Computed values

In the lab, bulk Co (P63/mmc) shows a band gap of 0 eV (a metal, no gap). When a (11-20) slab of Co (cobalt) (P6/mmm, hexagonal) (film 9.7 angstroms in thickness) is calculated with DFT-HSE06, the calculated bandgap is 0.0 eV.
When a (101) slab of Ca1 S2 Sn1 (P4/nmm, tetragonal) (film 7.6 angstroms in thickness) is calculated with DFT-HSE06, the calculated bandgap is 2.1 eV.